Simulation summary

crystal  symmetry  theory  volume [Å³ per atom]  experiment
AlTiN  R3m  r²SCAN  13  -
ZrCu2GeO6  C2/c  r²SCAN  12  -
Ba2SiSb6  R-3m  r²SCAN  31  -
As2O5  C2/c  r2SCAN+U  11  As2O5 (P212121): volume 12.07 Å³/atom (diffraction)
MnTa2Mg  P4/mmm  r²SCAN  18  -
Y3N  I4/mmm  r²SCAN  24  -
PtMn2N  P63/mmc  r²SCAN  12  -
BeCN2  Cc  r²SCAN  7  -
Zr6Nb3C2N7  P-6m2  r²SCAN  12  -
BiSb2Se5  P21/m  r2SCAN+rVV10  29  -
Ta3N2  Pbcn  r²SCAN  12  -
In2GeSe5  Pc  r2SCAN+rVV10  29  -